Simulation summary

Compound  Symmetry  Functional  Ni spin moment [μB]  lab value
Ni₃TeO₆  R3  revTPSS  1.56  ordered moment = 2.03 μB (for Ni, neutron powder diffraction)